Calculated properties

Compound  Space group  Case  Functional  Remark  Result  measured
CaMn2P2  P-3m1  [0001] axis strained uniaxially by -0.75%  HISS  doubtful  E_strain 0.374 meV/atom; σ (uniaxial, tension positive) -0.787 GPa  -
CoPS  Pmn21  +2% uniaxial strain along [100]  hybrid DFT (HSE06)  without LO-TO splitting  highest optical phonon frequency at Γ 503 cm^-1  -
cubic CdS  F-43m  [111] axis strained uniaxially by +1.6%  DFT-PBEsol  -  mean atomic volume 24.8 Å³/atom  unstrained CdS (F-43m): volume 24.81 Å³/atom (diffraction)
TiSnS2Te2  P3m1  -  rVV10  -  lowest optical phonon frequency at Γ (imaginary shown as negative) 16.45 cm^-1  -
RuPdP  F-43m  -  SevenNet-l3i5 (machine-learned potential)  without LO-TO splitting  highest optical phonon frequency at Γ 220 cm^-1  -
ordered Sr1.5Ca0.5SO  P4/mmm  -  DFT (r2SCAN)  -  conduction-band effective mass 0.43 m₀  -
KBaSb  P63/mmc  -  DFT (r2SCAN)  -  Debye temperature from elastic constants 172.9 K  -
Zr2TiAu  P4/mmm  -1.6% isotropic strain within the (100) plane  r2SCAN-L  -  mean atomic volume 19.8 Å³/atom  -
ordered Sr0.5Ca0.5O  P4/mmm  external pressure of 2 GPa  DFT (r2SCAN)  -  lowest optical phonon frequency at Γ (imaginary shown as negative) 157.0 cm^-1; directionally averaged lattice thermal conductivity κL at 300 K 10.44 W/(m K); phonon thermal conductivity perpendicular to the c-axis at 300 K 10.93 W/(m K); c-axis lattice thermal conductivity at 300 K 9.443 W/(m K); directionally averaged lattice thermal conductivity at 300 K without isotope scattering 10.53 W/(m K)  -
Sc5Al2N7  R-3m  -  HISS  -  calculated lowest direct band-gap energy E_dir 3.097 eV  -
Zn2GeTe4  I-42m  [100] axis strained uniaxially by -0.75%  DFT (r2SCAN)  -  E_strain 0.184 meV/atom; σ (uniaxial, tension positive) -0.252 GPa  -
Zr4AgZn  P4/mmm  -  DFT-PBEsol  -  elastic constant C33 127.6 GPa; elastic constant C44 70.18 GPa; direction-averaged ωp 3.588 eV; ab-plane unscreened plasma frequency 3.753 eV; intraband plasma energy for polarisation parallel to the c axis 3.235 eV; (ρλ)_avg over directions 14.02 10⁻¹⁶ Ω m²  -
Sr2TiRuO6  I4/m  -  DFT (r2SCAN)  -  calculated VBM–CBM gap 0.00 eV  -
SrLaPd4As4  Cmmm  -  DFT-PBEsol  -  formation enthalpy -0.87 eV atom⁻¹  -
SrIBr  Pnma  -  r2SCAN+D3(BJ)  doubtful: it includes the strain energy of another functional's geometry  formation enthalpy -2.45 eV atom⁻¹  -
TiW2Co  Imm2  -  EAM (force field)  -  polycrystalline shear modulus in the Voigt-Reuss-Hill approximation 85.81 GPa; E_VRH 227.1 GPa; Poisson's ratio (Voigt–Reuss–Hill average) 0.323; longitudinal wave velocity of the polycrystalline aggregate 5.077 km s⁻¹; isotropic aggregate VS 2.594 km s⁻¹; Debye temperature from elastic constants 347.4 K  -